Calculated properties

formula  symmetry  system  theory  remark  highest Γ-point phonon frequency [1/cm]  measured
Zr6RuIn2  P-62m  -  SevenNet-l3i5 (machine-learned potential)  without LO-TO splitting  167  -
LaY2NC2  P-3m1  (0001)-plane biaxial strain: +2%  DFT-HSE06  without LO-TO splitting  464  -
CaMo2O4  I4_1/amd  uniaxial strain ∥ [100]: +3.6%  DFT-HSE06  without LO-TO splitting  592  -
B2 CoSi  -  uniaxial strain ∥ [001]: +0.5%  DFT-r2SCAN  without LO-TO splitting  291  unstrained CoSi (P213): highest zone-centre phonon 420 cm⁻¹ (single crystal, infrared reflectivity)
Mg4LaAg  P4/mmm  same cell size and shape as Mg4ScAg  DFT-HSE06  without LO-TO splitting  276  -
MnP-type PtSi  -  uniaxially strained by +2% along [001], zero transverse strain  DFT-PBEsol  without LO-TO splitting  394  -
MgHg2Zn3Te6  P3m1  uniaxial strain ∥ [0001]: -1.2%  DFT-PBEsol  without LO-TO splitting  276  -
La5Ag  P4/mmm  +1% biaxial strain in the (110) plane  PET-OMat-S (machine-learned potential)  without LO-TO splitting  92  -